Simulation summary

## NiTiO₃ (nickel titanium trioxide) in #161, ε_biax = -1% in the (0001) plane
DFT (r2SCAN) results
unit-cell parameter a: 4.955 Å
c-axis length: 13.97 Å
ρ: 5.184 g/cm^3
mean nearest-neighbor separation: 1.890 Å
d_min(O–first shell): 1.860 Å
maximum distance from O to its first-shell neighbors: 2.124 Å
expt.: NiTiO3 (R3c): a = 5.021, c = 13.84 Å (film, high-resolution X-ray diffraction); unstrained NiTiO3 (hexagonal, R-3): density 5 g/cm³ (298 K)

## C16 FeZr₂, +1.5% [100] uniaxial strain
DFT (r2SCAN) results
density of states N(E) averaged over approximately EF ± 0.2 eV: 0.884 states/eV per atom
strain energy per atom: 0.965 meV/atom
longitudinal stress in uniaxial tension (+) or compression (−): 1.042 GPa

## MnTe (manganese monotelluride) in #194, ε_biax = +2% in the (0001) plane
SevenNet-l3i5 (machine-learned potential) results
remark: doubtful: it relaxed to a cell whose proportions differ from the given one's by over 8%
strain energy per atom: 5.527 meV/atom
direction-averaged in-plane stress σip (positive for tension): 1.961 GPa

## K-Au compound K₂Au₃ in #71
DFT (r2SCAN) results
cell volume per atom: 27 Å^3/atom
expt.: volume 27.04 Å³/atom (diffraction)

## ordered Ni₂Ge₀.₅Si₀.₅ in #26, ε_biax = -1.6% in the (100) plane
DFT (PBEsol) results
maximum distance from Si to its first-shell neighbors: 2.646 Å
strain component in the direction normal to (100): 1.547 %

## Ta-Ti-Ru compound TaTiRu₂ in #123, under +3% shear between [110] and [001]
DFT (PBE) results
average band velocity magnitude at EF: 3.279 10⁵ m/s
strain energy per atom: 3.896 meV/atom
shear stress σs: 2.731 GPa

## manganese nickel titanium oxide (MnNiTi₂O₆) in #146, under +1.12% shear between [112̄0] and [0001]
PET-OMat-S (machine-learned potential) results
strain energy per atom: 0.282 meV/atom
shear stress σs: 0.731 GPa

## yttrium lutetium aluminum oxide (YLuAl₂O₆) in #164
DFT (PBE) results
electron effective mass m*: 0.38 m_0

## strontium calcium zirconium oxide (SrCaZr₂O₆) in #123
DFT (PBE) results
formation energy from the elements: -3.2 eV/atom

## Sn3Si5 in Pmm2
DFT (PBEsol) results
cell volume per atom: 25 Å^3/atom

## SnGe₂Se₃ in #8, ε_biax = +0.8% in the (001) plane
DFT (PBE) results
strain energy per atom: 0.591 meV/atom
direction-averaged in-plane stress σip (positive for tension): 0.507 GPa

## half-Heusler ScPdSb in F-43m
DFT (PBE) results
Voigt-Reuss-Hill Poisson ratio ν_VRH: 0.300
longitudinal sound velocity vl (polycrystalline): 4.792 km/s
transverse elastic wave velocity in the polycrystal: 2.560 km/s
elastic Debye temperature θD: 305.5 K

## ordered Zr₀.₂₅Ti₀.₇₅O₂ in #21, ε_biax = -1.5% in the (010) plane
hybrid DFT (HSE06) results
computed min. direct gap: 3.847 eV

## Cd2ZnS3 in P3m1
PBE0@PBE results
computed electronic band gap: 2.8 eV

## Ho-Ni-Ga compound Ho₆Ni₂Ga in #71
DFT (PBE) results
unit-cell parameter a: 9.197 Å
lattice parameter b: 9.512 Å
c-axis length: 9.904 Å

## Cr₂PBr₂I in #25, FM
rev-vdW-DF2 results
net magnetic moment μ: 1.0 μB/atom

## ordered ZnS₀.₅Se₀.₅ in #160, under 3 GPa
Stillinger-Weber (force field) results
cell volume per atom: 21 Å^3/atom

## Ti₂N₂O in #36, under +2.4% shear between [100] and [001]
DFT-LDA results
remark: doubtful
harmonic mean of the directional hole effective masses: 1.705 m_0

## rutile-type silicon(IV) oxide
MS2 results
remark: doubtful: it includes the strain energy of another functional's geometry
ΔE (vs. Pna21 phase): 74.36 meV/atom

## Nb-Fe-Pt compound Nb₂FePt₃ in #166
DFT (PBE) results
remark: not the ground state; doubtful: it includes the strain energy of another functional's geometry
formation energy from the elements: -0.3 eV/atom

## fluorite ceric oxide
DFT (r2SCAN) results
computed electronic band gap: 2.3 eV
expt.: band gap 3.2 eV (approximate value)

## hexagonal GeSb4Te7 in P-3m1, -0.5% uniaxial strain along [0001]
rev-vdW-DF2 results
remark: doubtful: the gap is so narrow that the bands may be crossed or inverted
computed min. direct gap: 0.090 eV

## BaSrTi₂O₆ (BST 50/50) in #225, ε_biax = +1.2% in the (001) plane
rigid-ion Morse (force field) results
strain energy per atom: 2.477 meV/atom
direction-averaged in-plane stress σip (positive for tension): 2.607 GPa

## wurtzite AlN in P63mc, -0.5% biaxial strain in the (10-10) plane
DFT (PBE) results
static dielectric constant ε0: 9
expt.: unstrained AlN (wurtzite, P63mc): static permittivity 8.8

## Hf3Zr in Pmm2
DFT (PBEsol) results
cell volume per atom: 22 Å^3/atom

## SnTe (stannous telluride) in #225, cell parameters taken from GeTe
r2SCAN+rVV10 results
remark: doubtful
density of states N(E) averaged over approximately EF ± 0.2 eV: 0.105 states/eV per atom

## ordered Ta₀.₅Nb₀.₅P in #166, cell parameters taken from TaNbAs₂
optB86b-vdW results
computed electronic band gap: 0.0 eV

## cadmium mercury zinc sulfide (CdHg₃Zn₂S₆) in #156
PET-MAD-S 1.6 (machine-learned potential) results
formation energy from the elements: -0.6 eV/atom

## Mo4SSeTe6 in Pm, -0.75% uniaxial strain along [010]
HSE06@PBE results
computed min. direct gap: 1.254 eV

## GaAgOTe in #160
MACE-MPA-0 (machine-learned potential) results
remark: doubtful: it relaxed to a cell whose proportions differ from the given one's by over 8%
cell volume per atom: 22 Å^3/atom

## lutetium gallium aluminum oxide (LuGaAl₂O₆) in #8
MACE-MPA-0 (machine-learned potential) results
cell volume per atom: 11 Å^3/atom

## niobium tungsten molybdenum sulfide (Nb₂WMoS₈) in #187, +1% [112̄0] uniaxial strain
rev-vdW-DF2 results
strain energy per atom: 0.879 meV/atom
longitudinal stress in uniaxial tension (+) or compression (−): 1.759 GPa